Simulation summary

ordered PbZr$_{0.5}$Ti$_{0.5}$O$_3$ (space group P4/mmm), started as P4/mmm | GGA-PBE (remark: without LO-TO splitting) | ω$_{max}$(Γ): 762 cm⁻¹
InBN$_2$ (space group P3m1) | GGA-PBEsol | unit cell dimension a: 3.040 Å | c lattice constant: 5.189 Å | density ρ: 6.143 g cm⁻³ | average nearest-neighbour interatomic distance: 1.702 Å
cubic PbTiO$_3$ | r2SCAN meta-GGA | Poisson's ratio (Hill): 0.273 | speed of sound (longitudinal, polycrystalline): 6.324 km/s | polycrystalline transverse sound velocity: 3.534 km/s | Debye temperature (elastic): 509.1 K; vs measured: PbTiO3 (perovskite, P4mm): Poisson's ratio = 0.2 (ceramic, approximate); PbTiO3 (P4mm): Debye temperature = 337 K (polycrystal, calorimetric, specific heat)
CoAg (space group R$\bar{3}$m) | GGA-PBEsol | heat of formation: 0.4 eV/atom
ZrTiO4 (space group Pmma), -3% biaxial strain in the (001) plane | r2SCAN meta-GGA | calculated band gap: 2.7 eV; vs measured: unstrained ZrTiO4 (alloy, Pbcn): band gap = 3.65 eV (diffuse reflectance at room temperature)
Fe$_2$Pt$_3$Ni$_3$ (space group P4mm), +1% biaxial strain in the (001) plane | GGA-PBEsol | mean atomic volume: 13 Å³/atom
4H-ZnS (space group P63mc) | Stillinger-Weber (force field) | ΔE relative to R3m: -0.01 meV atom⁻¹
In2GaAs3 (space group P3m1) | HSE06 hybrid DFT (remark: doubtful: the run may have ended in a false, metastable or unconverged electronic or spin state) | calculated band gap: 0.0 eV
ordered ZrS$_{1.75}$Se$_{0.25}$ (space group R3m) | GGA-PBE | heat of formation: -1.5 eV/atom
InScAsCl (space group R3m) | optB88-vdW | heat of formation: -1.0 eV/atom
β-InSe (space group P63/mmc) | PBE+D3(BJ) | unit cell dimension a: 4.033 Å | c lattice constant: 16.77 Å | density ρ: 5.447 g cm⁻³ | average nearest-neighbour interatomic distance: 2.661 Å | shortest bond length from Se to its first coordination sphere: 2.661 Å | largest Se–ligand distance in the first coordination shell: 2.661 Å; vs measured: a = 4.005, c = 16.64 Å, density = 5.55 g/cm³ (hexagonal)
ordered Hg$_{0.5}$Zn$_{0.5}$Te (space group P3m1) | GGA-PBEsol | min. optical phonon freq. at Γ (imag. as negative): 22.26 cm⁻¹
VNbS$_4$ (space group P$\bar{6}$m2) | DFT-LDA | DOS within ~0.2 eV of E$_F$: 0.862 states/eV per atom | maximum local spin moment: 0.476 μ_B
ordered Ba$_{0.5}$Ca$_{0.5}$ZrO$_3$ (space group P4/mmm), at 5 GPa | rigid-ion Morse (force field) | mean atomic volume: 14 Å³/atom
ordered Cd$_{0.75}$Zn$_{0.25}$S (space group P3m1), on the lattice of Cd3ZnSe4 | DFT-LDA | calculated band gap: 0.7 eV
double perovskite Ba$_2$MnMoO$_6$ | r2SCAN meta-GGA | maximum local spin moment: 4.470 μ_B; vs measured: ordered moment = 4.04 μB (cubic rock-salt-ordered double perovskite, powder, for Mn, neutron diffraction)